Simulation summary

TaMo3 [C2/m] by PET-MAD-S 1.6 (machine-learned potential) -> ΔE$_f$ -0.12 eV per atom
hexagonal Rh$_3$Co$_7$ [No. 187] by DFT-PBEsol -> ΔE$_f$ 0.07 eV per atom
monoclinic Na$_2$HOBr [No. 11] by r2SCAN+D4 -> ΔE$_f$ -1.65 eV per atom
VSn2Se6 [C2/m] by rev-vdW-DF2 -> ΔE$_f$ -0.40 eV per atom
tetragonal Cu$_2$GaAsSe$_4$ [No. 121] by DFT-r2SCAN -> ΔE$_f$ -0.27 eV per atom
MgCd4Se5 [Cm] by DFT-HSE06 -> ΔE$_f$ -0.90 eV per atom
Ti3Ni3Ge2Si [P-62m] by DFT-PBEsol -> ΔE$_f$ -0.78 eV per atom
MnP-type palladium monogermanide by PET-OMAD-S (machine-learned potential) -> ΔE$_f$ -0.52 eV per atom
tetragonal Au$_5$Ag$_4$Zn [No. 123] by DFT-r2SCAN -> ΔE$_f$ -0.11 eV per atom
orthorhombic CrCuMn$_2$O$_4$F$_4$ [No. 71] by r2SCAN+rVV10 -> ΔE$_f$ -2.18 eV per atom
tetragonal In$_2$BP$_3$ [No. 119] by DFT-r2SCAN -> ΔE$_f$ -0.04 eV per atom
monoclinic CsRbLiSb [No. 11] by DFT (LDA) (remark: doubtful: it includes the strain energy of another functional's geometry) -> ΔE$_f$ -0.51 eV per atom
WFe2Al [P4/mmm] by MS-B86bl (remark: doubtful: it includes the strain energy of another functional's geometry) -> ΔE$_f$ -0.13 eV per atom
orthorhombic MnIr$_5$ [No. 65] by DFT (LDA) (remark: doubtful: it includes the strain energy of another functional's geometry) -> ΔE$_f$ -0.08 eV per atom
monoclinic Ga3TeSeS [Cm, monoclinic] by PBEsol+D3(BJ) (remark: doubtful: it includes the strain energy of another functional's geometry) -> ΔE$_f$ -0.46 eV per atom
hexagonal HfMn$_2$O$_3$ [No. 190] by DFT-r2SCAN -> ΔE$_f$ -2.16 eV per atom
LaVNiP2 [I-4m2] by DFT-HSE06 (remark: doubtful: it includes the strain energy of another functional's geometry) -> ΔE$_f$ -1.19 eV per atom
orthorhombic SrYCuSeTe$_2$ [No. 63] by DFT-r2SCAN -> ΔE$_f$ -1.55 eV per atom
monoclinic Y$_2$RhSn [No. 11] by PET-MAD-S 1.6 (machine-learned potential) -> ΔE$_f$ -0.87 eV per atom
K4AgCl5 [I4] by DFT (LDA) (remark: doubtful: it includes the strain energy of another functional's geometry) -> ΔE$_f$ -1.75 eV per atom
monoclinic Nb$_2$Al$_3$ [No. 12] by DFT-PBEsol -> ΔE$_f$ -0.29 eV per atom
cubic K$_2$NiF$_6$ (potassium hexafluoronickelate(IV)) [No. 225] by DFT-PBEsol -> ΔE$_f$ -2.24 eV per atom; vs expt.: formation enthalpy -1963 kJ/mol (at 298 K, by solution calorimetry)
orthorhombic In$_4$Ga$_4$Al$_4$P$_{11}$N [No. 42] by DFT-r2SCAN -> ΔE$_f$ -0.51 eV per atom
cubic CoAsS (cobalt sulfarsenide) [No. 198] by DFT-PBEsol -> ΔE$_f$ -0.57 eV per atom